DFT results

Q: What does PBEsol give for selenium substituting for nitrogen (Se_N) (next to 3 Si) in ordered Ge1.5Si1.5N4 (space group R3) (1/16 substitution) (remark: doubtful)?
A: The ΔE_sub is 4.58 eV.

Q: What does PBE give for the (10-10) surface of Ta2VC3 (space group P-3m1) (8.1 Å film)?
A: The DOS near EF (about ±0.2 eV) is 0.428 states/eV per atom.

Task: estimate the LDA result for ZnCdNi4O8 (space group F-43m).
Answer: magnetic moment per atom 0.25 Bohr magnetons per atom

Task: estimate the r²SCAN result for a freestanding sheet of VCl3 (space group R-3) (thickness of 2 layers).
Answer: IP 6.54 eV

Q: What does PBE give for Sc4Al3Ru (space group Im-3m)?
A: The cell volume per atom is 18.6 Å³/atom.

Q: What does SevenNet-0 (machine-learned potential) give for tetragonal ZrO2?
A: The cell volume per atom is 11.8 Å³/atom.
Experiment gives ZrO2 (P42/nmc) a volume of 11.16 Å³/atom (diffraction).

Task: estimate the revPBE result for W2Re (space group Fmmm).
Answer: N(EF) 0.739 states/eV per atom and average electron speed at the Fermi level 7.074 10⁵ m/s

Q: What does HSE06@PBE give for rh-In2O3 (0001) (film thickness 7.3 Å)?
A: The electron affinity χ is 4.67 eV.
Measurements on In2O3 (Ia-3) find an electron affinity of 4.3 eV.

Q: What does r²SCAN give for a neutral sulfur-site vacancy (V_S) (site 3 of 3) in ordered ZnS0.6Se0.4 (space group Cm) (30-atom cell, μi = μi(pure element))?
A: The formation energy is 4.11 eV.

Task: estimate the PBE+D4 result for a neutral lithium-site vacancy (V_Li) in LiCuIn2Te4 (space group I-4) (biaxially strained by +2% in the (001) plane, supercell of 32 atoms, pure-element chemical potentials) (remark: doubtful: it includes the strain energy of another functional's geometry).
Answer: formation energy 1.93 eV

Q: What does PBEsol give for ordered In0.5Ga0.5Sb (11-20) (space group P3m1) (film thickness 8.9 Å)?
A: The electron affinity χ is 3.87 eV.

Q: What does PBE+D3(BJ) give for a neutral niobium-site vacancy (V_Nb) in NbWSe4 (space group Pmmn) (24-atom supercell)?
A: The average outward breathing displacement of the defect's nearest neighbours is -0.003 Å and the maximum atomic displacement in the host lattice is 0.064 Å.

Q: What does PBEsol+D3 give for a sheet of InTe (space group P63/mmc) (2 layers)?
A: The calculated minimum direct energy gap is 1.020 eV.
In experiments on InTe (P63/mmc), the band gap is 2.1 eV (film, 1 layer, scanning tunnelling spectroscopy).

Task: estimate the PBE0@PBE result for niobium substituting for tantalum (Nb_Ta) in Ta2O5 (space group Cmmm) (1/8 substitution).
Answer: calculated largest eigenvalue gap in the neighborhood of the Fermi level 4.559 eV and calculated HOMO-LUMO gap 4.559 eV
As measured, undoped Ta2O5 (phase not stated) has a band gap of 4.0 eV (approximate).

Task: estimate the HSE06 result for a neutral tellurium interstitial (Te_i) in BiSb3Se3Te3 (space group Cm) (30-atom supercell).
Answer: calculated largest eigenvalue gap in the neighborhood of the Fermi level 0.331 eV and calculated HOMO-LUMO gap 0.331 eV

Q: What does PBEsol give for P substituting for C in Nb2C (space group P-3m1) (under -1% of biaxial strain in the (0001) plane, 1 in 9)?
A: The cell length a is 3.079 Å, the lattice parameter c is 5.029 Å, the doped-site bond distance d_avg, averaged over the 6 nearest neighbours is 2.307 Å and the ΔV/V (per-atom volumes) is 1.098 %.

Task: estimate the HSE06@PBE result for the (010) surface of Te2GeO6 (space group P21/c) (6.9 Å film).
Answer: IP 7.39 eV

Q: What does PBEsol give for ordered W0.5Mo0.5Si2 (010) (space group Cmmm) (film thickness 15.6 Å)?
A: The specific surface energy is 2.73 J m⁻².

Task: estimate the HSE06@PBE result for a freestanding sheet of ZnCl2 (space group R-3m) (thickness of 4 layers).
Answer: calculated minimum direct energy gap 5.754 eV

Task: estimate the PBE+D3(BJ) result for a neutral As vacancy in Al4P2AsSb (space group P-42m) (32-atom cell) (remark: doubtful).
Answer: total magnetization of the cell 0.000 μB and maximum spin magnetic moment on a single atom 0.000 μB

Q: What does PBE+D3(BJ) give for a neutral titanium-site vacancy (V_Ti) in TiPt2Se6 (space group P-3m1) (36-atom cell, μi = μi(pure element))?
A: The formation energy is 4.81 eV.

Task: estimate the MACE-MPA-0+D3(BJ) (machine-learned potential) result for ZnInAlO4 (space group Imma).
Answer: E_f -2.21 eV atom⁻¹

Q: What does rigid-ion Morse (force field) give for a (001) slab of TiO2(B) (film thickness 12.5 Å)?
A: The specific surface energy is 0.66 J m⁻².
As measured, TiO2 (rutile, P42/mnm) has a mean surface energy of 2.2 J/m² (calorimetry).

Task: estimate the PBEsol result for the (0001) surface of hcp Ru (space group P63/mmc) (4.2 Å film).
Answer: specific surface energy 2.92 J m⁻²